Simulation summary

At the hybrid DFT (HSE06) level, the (1 1 0) facet of PdPt$_3$Hf$_2$ (P4mm, no. 99) (7.2-Å-thick slab) (remark: doubtful: it includes the strain energy of another functional's geometry) shows a surface energy of 1.52 J/m².

At the rev-vdW-DF2 level, BN (P-6m2) shows an elastic constant C44 of 6.17 GPa and a Poisson's ratio (Hill average) of 0.221. Measurements on BN (F-43m) find a Poisson's ratio of 0.12 (single crystal, dense-aggregate value from single-crystal elastic constants).

At the vdW-DF level, TiInTlKCl$_6$ (R3, no. 146) shows a net moment of 0.10 μB per atom.

According to r2SCAN+D3(BJ), a two-dimensional structure of PdPt$_3$Se$_8$ (R$\bar{3}$m, no. 166) (2 ML) has a theoretical band gap of 0.43 eV.

According to SG4, Cu$_4$Mg$_2$Ca (I4/mmm, no. 139) has a theoretical band gap of 0.00 eV.

At the PET-OMat-S (machine-learned potential) level, the (10-10) surface of Sc2Pd3Al (P-3m1) (7.8 Å film) shows a surface energy of 1.28 J/m².

At the r2SCAN+rVV10 level, As2Sb2Te2Se (P21/m) shows a theoretical band gap of 0.00 eV.

At the DD-RSH-CAM level, a substitutional Ga impurity at the Pb site (GaPb) in rhombohedral tetracesium lead hexabromide (site fraction 1/4) shows a theoretical gap between filled and empty levels of 2.555 eV, a net spin moment of the cell of 1 μB and a largest spin moment on one atom of 0.426 μB.

At the DFT (r2SCAN) level, the (1 0 0) facet of Pb$_4$S$_2$SeTe (C2/m, no. 12) (7.0-Å-thick slab) shows a mean distance to the nearest neighbour of 2.769 Å, a distance between the film's outermost nuclei of 6.421 Å and a shortest distance between two atoms of 2.535 Å.

According to vdW-DF-cx, a substitutional In impurity at the Pb site (InPb) (site 3 of 3) in Sn$_2$TiPb$_3$O$_9$ (P3m1, no. 156) (site fraction 1/6) (remark: doubtful: it includes the strain energy of another functional's geometry) has a substitution energy of 1.24 eV.

At the DFT (PBEsol) level, a substitutional Bi impurity at the Se site (BiSe) in rock-salt cadmium(II) selenide (site fraction 1/16) shows a density of states within about 0.4 eV of the Fermi level of 0.292 states/eV per atom.

According to hybrid DFT (HSE06), Ca$_2$SrO$_3$ (P$\bar{3}$m1, no. 164) has a theoretical band gap of 5.00 eV.

According to BLYP, AlCuIrHf (F$\bar{4}$3m, no. 216) has a density of states within about 0.4 eV of the Fermi level of 0.559 states/eV per atom.

At the DFT-LDA level, the (1 1 0) facet of Al$_3$Cu$_7$ (C2/m, no. 12) (7.1-Å-thick slab) (remark: doubtful: it includes the strain energy of another functional's geometry) shows a surface energy of 1.90 J/m².

According to DFT (PBEsol), BST 50/50 (BaSrTi$_2$O$_6$) (R3m, no. 160) (remark: doubtful: two programs disagree under PBEsol) has a shear modulus (Hill average) of 64.84 GPa, a Young's modulus (Hill average) of 168.3 GPa, a Poisson's ratio (Hill average) of 0.297, a longitudinal speed of sound in a polycrystal of 6.310 km/s, a transverse speed of sound in a polycrystal of 3.388 km/s and an elastic Debye temperature of 488.6 K.

At the DFT (PBEsol) level, Sc substituting for Zr in ZrMnFeP2 (I-4m2) (1 in 5) shows a density of states within about 0.4 eV of the Fermi level of 0.660 states/eV per atom.